formula & symmetry & case & measured & theory & remark & result \\
\hline
fcc palladium & - & external pressure of 4 GPa & Pd (Fm-3m) at ambient pressure: volume = 14.71 Å³/atom (diffraction) & GFN1-xTB (tight binding) & - & volume 15.4 Å³/atom \\
orthorhombic Al8 Os3 Ru1 & #71 & - & - & PBEsol & - & K0 197 GPa \\
Cu3Au-type TaIr3 & - & - & - & PBEsol & - & elastic stiffness constant C44 277.4 GPa; νH 0.237; polycrystalline longitudinal sound velocity 5.546 km/s; S-wave velocity of the polycrystalline material 3.256 km/s; θD^el 439.4 K \\
tetragonal Bi2 I1 Lu1 O4 & #123 & - & - & r²SCAN & - & calculated band gap Eg 1.81 eV \\
cubic lithium aluminide & #227 & in the LiZn lattice & - & PBEsol & - & density of states N(E) averaged over approximately EF ± 0.2 eV 0.168 states/eV per atom; Fermi-surface average of vF 5.166 10⁵ m/s; VRH shear modulus G 47.54 GPa; aggregate Young's modulus Y (VRH) 119.0 GPa; elastic stiffness constant C11 109.9 GPa; elastic stiffness constant C12 64.66 GPa \\
rhombohedral Rh1 Ru1 & #166 & - & - & optB86b-vdW & - & volume 13.7 Å³/atom \\
cubic iron & #225 & - & a = 3.591 Å (diffraction); Fe (α, Im-3m): density = 7.87 g/cm³ & PBEsol & doubtful & a-axis length 3.403 angstrom; calculated density 9.411 g/cm^3; mean NN distance 2.406 angstrom \\
tetragonal Ga2 P1 Sb1 & #115 & - & - & PBEsol & - & calculated density 5.041 g/cm^3; mean NN distance 2.459 angstrom; average bond length from Sb to its 4 closest atoms 2.593 angstrom; average bond length from P to its 4 closest atoms 2.414 angstrom \\